Simulation summary

- Lu2ScAlO6 (C2/m, monoclinic), -3% strain applied along the [010] axis: r2SCAN mean electron effective mass 0.66 electron masses
- NaLaTi2O6 (P4/mmm, tetragonal), using the NaLaSn2O6 cell parameters: r2SCAN mean distance to the nearest neighbour 2.173 Å, mean distance from the Ti site to its 6 nearest neighbours 2.030 Å
- NaBaOH (P4/nmm, tetragonal): PBEsol volume 16.8 Å³ per atom
- Ti6In2O (Fm-3m, cubic): r2SCAN Poisson's ratio (Hill average) 0.310, longitudinal speed of sound in a polycrystal 5.926 km/s, transverse speed of sound in a polycrystal 3.111 km/s, elastic Debye temperature 410.1 K
- C4Si (R3m), +1.2% uniaxial strain along [0001]: PET-MAD-S 1.6+D3(BJ) (machine-learned potential) energy relative to the unstrained cell 3.011 meV/atom, uniaxial stress, positive in tension 10.80 GPa
- rock-salt NbC: OFR2 volume 11.2 Å³ per atom [experiment: volume = 11.16 Å³/atom (diffraction)]
- CsRbPdSi2 (P3m1, trigonal): PBEsol hole mass (harmonic mean over directions) 0.633 m_e, shear modulus (Hill average) 7.87 GPa, Young's modulus (Hill average) 20.80 GPa, elastic constant C11 18.47 GPa, elastic constant C12 10.24 GPa
- Ti2Ru2CoCuAl2 (P-4m2): PET-OMat-S (machine-learned potential) formation energy -0.61 eV per atom
- CsNa2AsSe4 (I-42m, tetragonal): PBEsol (remark: without LO-TO splitting) highest zone-center phonon frequency 286 cm⁻¹
- Sc4NiPd2Zn (R-3m): MACE-MPA-0 (machine-learned potential) (remark: without LO-TO splitting) highest zone-center phonon frequency 204 cm⁻¹
- MgCu2SiSSe3 (P1, triclinic), P1 ordered phase, 67% dissimilar pairs: r2SCAN+D4 volume 20.8 Å³ per atom
- ordered Mg0.5Hg0.5PbP2 (I-4, tetragonal): PBEsol elastic constant C44 31.99 GPa, Poisson's ratio (Hill average) 0.317, longitudinal speed of sound in a polycrystal 3.792 km/s, transverse speed of sound in a polycrystal 1.962 km/s, elastic Debye temperature 219.7 K
- CoNi7 (Fm-3m, cubic): PBEsol lattice constant a 6.923 Å, density 9.404 g/cm³, mean distance to the nearest neighbour 2.448 Å, shortest distance from Co to its first shell of neighbours 2.448 Å, longest distance from Co to its first shell of neighbours 2.448 Å
- Sn2Ge2Si3 (R3m, rhombohedral), (0001) in-plane biaxial strain of -0.8%: PBEsol energy relative to the unstrained cell 1.592 meV/atom, mean in-plane stress, positive in tension -1.237 GPa
- MgScAg2 (P4/mmm): SG4 formation energy -0.26 eV per atom
- PdPt4 (C2/m, monoclinic), +1% strain applied along the [010] axis: r2SCAN density of states within about 0.2 eV of the Fermi level 1.791 states/eV per atom, energy relative to the unstrained cell 0.718 meV/atom, uniaxial stress, positive in tension 1.324 GPa
- BaCo2Si (P6_3/mmc, hexagonal), (0001) in-plane biaxial strain of -3.6%: HSE12 density of states within about 0.2 eV of the Fermi level 0.306 states/eV per atom, spin polarisation near the Fermi level -23.85 %, largest spin moment on one atom 1.920 μB
- BaSn2O3 (C2/c, monoclinic), under 2 GPa: HSE06 longest distance from Sn to its first shell of neighbours 2.093 Å, change in volume -4.367 %
- RhGe (F-43m): SevenNet-l3i5 (machine-learned potential) formation energy 0.10 eV per atom [experiment: RhGe (Pnma): formation enthalpy = -110 kJ/mol (by direct synthesis calorimetry)]
- CuAl2S3I (Cm), +1.5% uniaxial strain along [100]: PBEsol energy relative to the unstrained cell 1.150 meV/atom, uniaxial stress, positive in tension 1.129 GPa
- hexagonal URe2: r2SCAN lattice constant a 5.514 Å, lattice constant c 8.151 Å, density 18.89 g/cm³, mean distance to the nearest neighbour 2.626 Å, shortest distance from U to its first shell of neighbours 2.651 Å, longest distance from U to its first shell of neighbours 2.651 Å [experiment: a = 5.433, c = 8.561 Å (diffraction)]
- CaIr2In2 (I4/mmm, tetragonal), initial structure: Fmmm: MACE-MPA-0 (machine-learned potential) lowest optical phonon at the zone centre (negative if imaginary) 66.45 cm⁻¹
- CsK2MnSe4 (I-42m, tetragonal): LDA+U largest spin moment on one atom 3.378 μB
- ZrIrGa5 (P4/mmm): PBEsol density of states within about 0.2 eV of the Fermi level 0.375 states/eV per atom